Computed values

| crystal | space group | system | lab value | method | remark | highest Γ-point phonon frequency [cm-1] |
|---|---|---|---|---|---|---|
| CaZnOS | P63mc | uniaxial strain ∥ [11-20]: -0.75% | - | r2SCAN meta-GGA | without LO-TO splitting | 622 |
| In2GaAsSb2 | P3m1 | under biaxial strain of +1.5% in the (0001) plane | - | r2SCAN meta-GGA | without LO-TO splitting | 214 |
| Th3Se3H3IBr2 | Cm | - | - | r2SCAN+D3(BJ) | without LO-TO splitting | 1114 |
| HfTi2Ga3 | P-3m1 | - | - | GGA-PBEsol | without LO-TO splitting | 242 |
| Nb | Fddd | under biaxial strain of +0.75% in the (010) plane | - | GFN1-xTB (tight binding) | doubtful: it relaxed to a cell whose proportions differ from the given one's by over 8%; without LO-TO splitting | 134 |
| W3Cr5 | P4/mmm | - | - | r2SCAN meta-GGA | without LO-TO splitting | 343 |
| MoSi2-type Au2Al | I4/mmm | +1.6% uniaxial strain along [110], other dimensions held | - | HSE06 hybrid DFT | without LO-TO splitting | 195 |
| IrNiCu | I4mm | at p = 2.5 GPa | - | GGA-PBEsol | without LO-TO splitting | 272 |
| Au2AgNiIn2 | C2 | under biaxial strain of +1% in the (010) plane | - | r2SCAN meta-GGA | without LO-TO splitting | 212 |
| Ga2SnTe | I-42d | - | - | DFT-LDA | without LO-TO splitting | 248 |
| marcasite FeS2 | - | - | highest zone-centre phonon = 455 cm⁻¹ (Raman scattering) | GGA-PBEsol | without LO-TO splitting | 482 |
| YNiHgGe2 | I-4m2 | +2.25% biaxial strain in the (001) plane, other dimensions held | - | HISS | without LO-TO splitting | 274 |
| BaRuIn3 | Pm-3m | - | - | GGA-PBEsol | without LO-TO splitting | 261 |
| Ta2MoN3 | R32 | uniaxial strain ∥ [0001]: -1% | - | r2SCAN meta-GGA | without LO-TO splitting | 584 |
| CrSbF6 | R-3 | sheared by +1.5% between the [1-100] and [0001] axes | - | PET-OMat-S (machine-learned potential) | without LO-TO splitting | 541 |
| PdPt5Ag2 | Immm | +0.8% uniaxial strain along [001] | - | GGA-PBEsol | without LO-TO splitting | 221 |
| Pd2Cl5F3 | Cm | -1.2% biaxial strain in the (001) plane | - | r2SCAN meta-GGA | without LO-TO splitting | 624 |
| MgTiSe3 | R-3 | - | - | PET-OMat-S (machine-learned potential) | without LO-TO splitting | 283 |
| hexagonal perovskite BaNiO3 | - | uniaxial strain ∥ [0001]: -3% | - | HSE06 hybrid DFT | without LO-TO splitting | 691 |
| AlB2-type CrB2 | - | under biaxial strain of +1.5% in the (11-20) plane | - | GGA-PBEsol | without LO-TO splitting | 945 |
| InAl2NAs2 | P3m1 | - | - | PET-OMAD-S (machine-learned potential) | without LO-TO splitting | 674 |
| NiAu | P4/nmm | - | - | HSEsol | doubtful: the cell isn't fully relaxed; without LO-TO splitting | 246 |
| ZrV2C | Cmcm | - | - | GGA-PBEsol | without LO-TO splitting | 510 |
| Si3CGe2 | I-4m2 | - | - | GFN1-xTB (tight binding) | without LO-TO splitting | 458 |